Simulation summary

chalcopyrite ZnGeP₂ (space group I4̄2d, no. 122)
functional: r2SCAN
atomic volume: 19.9 Å³/atom
expt.: volume = 20.05 Å³/atom (diffraction)